Compound & Space group & Case & Method & Volume [Å³/atom] & measured \\
\hline
monoclinic CsHSO4 & - & -2.4% uniaxial strain along [100] & PBEsol & 16.0 & unstrained CsHSO4 (P21/c): volume 16.31 Å³/atom (diffraction) \\
Co2Ni2Cu & #166 & +1.5% biaxial strain in the (0001) plane & EAM (force field) & 11.4 & - \\
CdSnO3 & Pnma & +2.25% uniaxial strain along [010] & r²SCAN & 12.3 & - \\
Al3In2N5 & R-3m & - & PET-OMat-S (machine-learned potential) & 10.2 & - \\